Simulation summary

When Ga₂ZnGeAs₄ in No. 82 is calculated with r2SCAN, with faces that a learned potential relaxed and DFT didn't, the energy of formation of a 5 nm nanocrystal based on surface slabs optimised with an ML potential instead of DFT is -0.168 eV atom⁻¹.
When Li8Hf7N12 in C2/m is calculated with LDA, the mean atomic volume is 10.1 Å3/atom.
When MgSb2O6 in P42/mnm is calculated with r2SCAN, the calculated bandgap energy is 2.12 eV. As measured, it has an optical gap of 4.3 eV (powder, optical).
When TcBaO₃ in No. 221 is calculated with r2SCAN, the net magnetization is 0.00 μ_B/atom.
When HgBeF4 in Pmn21 is calculated with r2SCAN, the ΔHf is -2.53 eV atom⁻¹.
We ran r2SCAN+rVV10 on U₃V₂O₂₃Se₃ in No. 5 and found that its ΔHf is -2.06 eV atom⁻¹.
When Ga₂Sr₃O₆ in No. 139 is calculated with r2SCAN+rVV10, the mean atomic volume is 13.5 Å3/atom.
When Gd12Al12O35 in Pm is calculated with r2SCAN, the mean atomic volume is 10.5 Å3/atom.
When Ti₉H₂ in No. 160 (spin polarisation off) is calculated with r2SCAN, the calculated bandgap energy is 0.00 eV.
When ordered InSe₀.₅S₀.₅ in No. 156 is calculated with rev-vdW-DF2, the net magnetization is 0.00 μ_B/atom.
When c-Zr₃N₄ is calculated with HSE06, the mean atomic volume is 10.9 Å3/atom. Measurements on it find a volume of 10.94 Å³/atom (diffraction).
When Ti₇Hf₁₅PtPdO₄₈ in No. 35 is calculated with r2SCANh, the ΔHf is -3.36 eV atom⁻¹.